First-principles data

With DFT (PBEsol), we obtain for Fe₃O₇P (space group #160) (in the unit cell of Ni₃PO₇) a density of states within about 0.4 eV of the Fermi energy of 0.861 states/eV per atom, a spin polarization near the Fermi level of -39.11 % and a maximum local spin moment of 2.168 μB. In the lab, Fe3O7P (R3m) shows an ordered moment of 4.14 μB (for Fe, at 4.5 K, by neutron diffraction, on a powder).